First-principles data

ScB₆As₇ (space group R3) | PET-OMat-S (machine-learned potential) | K0 104 GPa
MoPt₃ (space group Pm3̄m), (001)-plane biaxial strain: -0.75% | DFT-LDA | density of electronic states g(E) within roughly 0.2 eV on either side of the Fermi level 1.524 states/eV per atom | mean magnitude of the group velocity on the Fermi surface 2.798 10⁵ m/s | highest spin moment of any atom 0.000 μB
PdTeO3 (space group P21/m) | rev-vdW-DF2 | mh* (harmonic average over directions) 1.742 mₑ | Hill shear modulus 20.81 GPa | E_VRH 53.91 GPa | median photon energy of the optical transitions 4.263 eV | Poisson's ratio (Voigt–Reuss–Hill average) 0.295
Rb₂SeBr₆ (space group Fm3̄m), keeping the Rb₂SeCl₆ lattice | r2SCAN meta-GGA | K0 38 GPa
BaCdPt (space group P4/nmm) | SOGGA | ΔHf -0.5 eV per atom
RuFe3Zn4 (space group P4/mmm) | r2SCAN meta-GGA | density of electronic states g(E) within roughly 0.2 eV on either side of the Fermi level 0.521 states/eV per atom | electron spin polarization in an energy window around EF -49.93 % | highest spin moment of any atom 2.846 μB
Nb2Fe2In (space group P4/mbm) | AM05 | density of electronic states g(E) within roughly 0.2 eV on either side of the Fermi level 0.864 states/eV per atom
TaPt₃ (space group Pm3̄m), (110)-plane biaxial strain: +1% | HSE06 hybrid DFT | density of electronic states g(E) within roughly 0.2 eV on either side of the Fermi level 0.904 states/eV per atom | mean magnitude of the group velocity on the Fermi surface 3.471 10⁵ m/s
Y₂FeC (space group Immm), (001)-plane biaxial strain: +1% | DFT (PBEsol) | volume per atom 20 Å³/atom
In₃GaAl₂Sb₆ (space group Pmm2) | HSE06 hybrid DFT | theoretical smallest direct gap 0.851 eV
HfWSiGe (space group P2₁/m) | DFT (PBEsol) | volume per atom 16 Å³/atom
W₂VSe₄Te₂ (space group P3m1) | r2SCAN+D3(BJ) | D_calc 8.055 g cm⁻³ | average distance from each atom to its closest neighbor 2.583 Å | a 3.378 Å | c-axis lattice parameter 20.65 Å | mean bond length between the V site and its 6 nearest neighbours 2.655 Å
CoNi₄Fe₃ (space group I4/mmm) | EAM (force field) | Debye temperature from elastic constants 390.5 K
Cu2Ga2SSe3 (space group P1) | DFT (PBEsol) | volume per atom 21 Å³/atom
AlPO4 (space group P6422), -1% biaxial strain in the (0001) plane | HSE06@PBE | theoretical E_gap 7.5 eV; vs expt.: unstrained AlPO4 (phase not stated): optical gap 8.1 eV
C₁₀H₁₀O₂S₂ (space group C2/c), (010)-plane biaxial strain: -0.75% | r2SCAN+D3(BJ) (remark: doubtful) | mh* (harmonic average over directions) 3.587 mₑ
Rh₈Fe (space group I4/mmm), under 4 GPa pressure | SevenNet-l3i5 (machine-learned potential) | volume per atom 14 Å³/atom
AuSn₄P₂ (space group C2/m) | WC | density of electronic states g(E) within roughly 0.2 eV on either side of the Fermi level 0.318 states/eV per atom
CuMnO₂ (space group P1̄), (001)-plane biaxial strain: +2% | r2SCAN meta-GGA | mh* (harmonic average over directions) 2.060 mₑ | highest spin moment of any atom 3.727 μB | average in-plane normal stress (+ tensile, − compressive) 3.932 GPa; vs expt.: unstrained CuMnO2 (triclinic low-temperature crednerite (C-1 setting), P-1): ordered moment 3.03 μB (for Mn, 4 K, neutron powder diffraction)
Ga2SSe2 (space group Immm) | DFT (PBEsol) | ΔHf -0.4 eV per atom
bismuthinite (Bi₂S₃) | rev-vdW-DF2 | mh* (harmonic average over directions) 1.649 mₑ
C₂H₆N₁₀O₂ (space group P1̄), (001)-plane biaxial strain: -2% | r2SCAN+D4 | theoretical E_gap 3.5 eV
CdAg₃ (space group P6₃/mmc) | r2SCAN meta-GGA | density of electronic states g(E) within roughly 0.2 eV on either side of the Fermi level 0.246 states/eV per atom
VS₂ (space group Pa3̄), parallel (FM) spin order | sX-LDA | theoretical E_gap 2.3 eV
Co₅CuAl₄ (space group P4/mmm) | r2SCAN meta-GGA | K0 152 GPa
TaNb3AsP3 (space group Cm), at 10 GPa | r2SCAN meta-GGA | density of electronic states g(E) within roughly 0.2 eV on either side of the Fermi level 0.117 states/eV per atom
ZrPt₃ (space group I4/mmm) | MS2 | volume per atom 16 Å³/atom; vs expt.: ZrPt3 (Pm-3m): volume 15.88 Å³/atom (diffraction)
Ba₂CuInO₃S (space group P4/nmm) | HSE06 hybrid DFT | theoretical smallest direct gap 1.734 eV | median photon energy of the optical transitions 8.056 eV
KCoAu₃C₆N₆ (space group P312) | r2SCAN meta-GGA (remark: doubtful: the run may have ended in a false, metastable or unconverged electronic or spin state) | density of electronic states g(E) within roughly 0.4 eV on either side of the Fermi level 0.165 states/eV per atom | electron spin polarization in an energy window around EF 99.99 % | highest spin moment of any atom 0.961 μB
ZrAu₅Ag₂ (space group I4/mmm) | LAK | ΔHf -0.2 eV per atom
Mg₂Fe₃Ge (space group R3̄m) | AM05+SOC | net magnetization 1.0 μB/atom
Sn₂Pb₂HgTe₅ (space group Cm) | SCAN+rVV10 (remark: doubtful: it includes the strain energy of another functional's geometry) | ΔHf -0.2 eV per atom